* Ag₄Mg₄Sb₃As [P4̄3m, cubic]: PET-OMAD-S (machine-learned potential) average volume per atom 21.9 Å^3/atom
* ordered Sc₀.₅In₀.₅N [P4̄m2, tetragonal], (001)-plane biaxial strain: -1%: DFT-PBEsol average volume per atom 14.7 Å^3/atom
* ZrHfSiN₃ [I4mm, tetragonal]: PET-OMAD-S (machine-learned potential) average volume per atom 10.6 Å^3/atom
* CuRu₂Ti [P4/mmm, tetragonal]: DFT-PBEsol (remark: without LO-TO splitting) highest-frequency Γ mode without LO–TO splitting 268 cm^-1
* ZnBeSeTe [R3m, rhombohedral]: DFT-PBEsol G_Hill 34.43 GPa, E_VRH 87.40 GPa, elastic modulus C11 114.6 GPa, elastic modulus C12 39.22 GPa, elastic modulus C13 33.42 GPa
* ordered ZnTe₀.₂₅Se₀.₇₅ [P4̄3m, cubic]: DFT-PBEsol orientationally averaged effective hole mass (harmonic average) 0.196 mₑ, G_Hill 27.51 GPa, E_VRH 71.71 GPa, Γ-point frequency of the computational cell's topmost phonon branch 205.3 cm^-1, E_mix (ref. ZnSe and ZnTe, both F4̄3m) 17.72 meV atom⁻¹, Poisson's ratio (Hill) 0.303
* ordered Mg₀.₅Hg₀.₅S [P4̄m2, tetragonal]: HSE06@PBE theoretical minimum direct energy gap 2.123 eV
* GaSc₂N₃ [I4/mmm, tetragonal], -3% uniaxial deformation along [001]: mBJ orientationally averaged effective hole mass (harmonic average) 0.439 mₑ
* Nb₂TiCN₂ [P6̄m2, hexagonal]: DFT-r2SCAN (remark: without LO-TO splitting) highest-frequency Γ mode without LO–TO splitting 651 cm^-1
* NaNCO [R3m, rhombohedral], (0001)-plane biaxial strain: +0.75%: DFT-r2SCAN theoretical bandgap 4.98 eV
* Pt4TeS3 [I-42m]: DFT-r2SCAN (remark: doubtful: it includes the strain energy of another functional's geometry) heat of formation -0.40 eV per atom
* layered RhLiO₂, +0.8% uniaxial deformation along [112̄0]: DFT-PBEsol G_Hill 50.83 GPa, E_VRH 134.8 GPa, strain energy Es 0.329 meV atom⁻¹, uniaxial stress (tension positive) 1.536 GPa, Poisson's ratio (Hill) 0.326
* sphalerite zinc telluride, at a pressure of 3 GPa: DFT-PBEsol G_Hill 24.50 GPa, E_VRH 65.22 GPa, elastic modulus C11 84.77 GPa, elastic modulus C12 54.03 GPa, elastic modulus C44 33.49 GPa [observed: ZnTe (F-43m) at ambient pressure: shear modulus 23 GPa (polycrystal, 298 K), Young's modulus 61.1 GPa, C11 73.7 GPa; ZnTe (cubic, F-43m) at ambient pressure: C12 40.7 GPa, C44 31.15 GPa (single crystal, 298 K)]
* phi-In₂Ag [I4/mcm, tetragonal], at a pressure of 1 GPa: DFT-PBEsol a-axis lattice constant 6.762 Å, c lattice constant 5.634 Å, ρ_calc 8.703 g/cc, mean distance to the closest neighbouring atom 2.885 Å, shortest In–neighbor distance in the first coordination shell 2.919 Å, longest In–X distance (X = first-shell neighbor) 3.616 Å [observed: In2Ag (tetragonal, I4/mcm) at ambient pressure: a = 6.869, c = 5.604 Å]
* PbTiO₃ (lead titanium oxide) [P4mm, tetragonal], at a pressure of 4 GPa: DFT-PBE (remark: doubtful) me* 0.79 mₑ
* rhombohedral nickel subselenide [R32, rhombohedral]: DFT-PBEsol average volume per atom 14.5 Å^3/atom [observed: volume 15.21 Å³/atom (diffraction)]
* K2Te [Fm-3m], -1% biaxial strain in the (001) plane: DFT-r2SCAN average volume per atom 45.2 Å^3/atom [observed: unstrained K2Te (Fm-3m): volume 45.15 Å³/atom (diffraction)]
* Nb [Im-3m]: PET-OMAD-S (machine-learned potential) average volume per atom 17.5 Å^3/atom [observed: volume 18.56 Å³/atom (diffraction)]
* orthorhombic silicon(IV) sulfide, ε = +3.6% along [100], all other strain components zero: MACE-MPA-0+D3(BJ) (machine-learned potential) strain energy Es 1.340 meV atom⁻¹, uniaxial stress (tension positive) 0.447 GPa
* rock salt potassium iodide, at a pressure of 2 GPa: PET-OMAD-S (machine-learned potential) (remark: without LO-TO splitting) highest-frequency Γ mode without LO–TO splitting 127 cm^-1 [observed: KI (Fm-3m): highest zone-centre phonon 101 cm⁻¹ (film, far-infrared transmission)]
* rock salt lanthanum monoantimonide [Fm3̄m, cubic]: DFT-PBEsol DOS within ~0.4 eV of EF 0.192 states/eV per atom, G_Hill 31.50 GPa, E_VRH 79.93 GPa, elastic modulus C11 145.2 GPa, elastic modulus C12 13.86 GPa, elastic modulus C44 18.31 GPa
* Al₃Ir [P6₃/mmc, hexagonal], (0001)-plane biaxial strain: -4.5%: DFT-r2SCAN a-axis lattice constant 4.078 Å, c lattice constant 7.861 Å, ρ_calc 8.013 g/cc, mean distance to the closest neighbouring atom 2.474 Å, shortest Al–neighbor distance in the first coordination shell 2.354 Å, longest Al–X distance (X = first-shell neighbor) 2.708 Å [observed: unstrained Al3Ir (Na3As type, P63/mmc): c = 7.756 Å]
* inverse perovskite barium lithium fluoride: DFT-PBEsol (remark: without LO-TO splitting) highest-frequency Γ mode without LO–TO splitting 397 cm^-1
* Ga₂Au [Fm3̄m, cubic]: DFT-PBE heat of formation -0.24 eV per atom
* Pd (palladium) [Fm3̄m, cubic]: MACE-MPA-0 (machine-learned potential) average volume per atom 15.5 Å^3/atom [observed: volume 14.71 Å³/atom (diffraction)]
* ordered Sc₀.₅Al₀.₅N [P4̄m2, tetragonal]: WC theoretical minimum direct energy gap 2.838 eV
* zinc-blende AlAs [F-43m], +1% uniaxial strain along [001]: DFT-PBEsol average volume per atom 23.0 Å^3/atom [observed: unstrained AlAs (F-43m): volume 22.67 Å³/atom (diffraction)]
* LiKTe [P4/nmm, tetragonal], at a pressure of 1 GPa: GW (G0W0@PBEsol) theoretical bandgap 4.00 eV
* EuGe2-type calcium disilicide: DFT-PBEsol intrinsic resistivity at 300 K 21.5 μΩ cm [observed: CaSi2 (3-layer polytype, R-3m): resistivity 33.2 μΩ cm (polycrystal, 273 K)]
* alpha-nickel monosulfide [P6₃/mmc, hexagonal], at a pressure of 5 GPa: DFT-PBEsol intrinsic resistivity at 300 K 37.1 μΩ cm
* wurtzite boron nitride, at a pressure of 16 GPa: DFT-PBEsol a-axis lattice constant 2.510 Å, c lattice constant 4.153 Å, ρ_calc 3.639 g/cc, mean distance to the closest neighbouring atom 1.540 Å, shortest N–neighbor distance in the first coordination shell 1.540 Å, longest N–X distance (X = first-shell neighbor) 1.554 Å [observed: BN (wurtzite, P63mc) at ambient pressure: a = 2.553, c = 4.228 Å (XRD), density 3.49 g/cm³ (296 K)]
* RbO₂ (rubidium hyperoxide) [I4/mmm, tetragonal], fixed BaO₂ cell: DFT (LDA) DOS within ~0.2 eV of EF 1.705 states/eV per atom, avg. Fermi velocity vF 1.268 10⁵ m/s, elastic modulus C11 81.29 GPa, elastic modulus C12 90.11 GPa, elastic modulus C13 11.10 GPa, elastic modulus C33 107.6 GPa